Computed values

VO (space group C2/m) by r²SCAN+U -> cell volume per atom 10 Å³/atom [experiment: VO (Fm-3m): volume = 8.57 Å³/atom (diffraction)]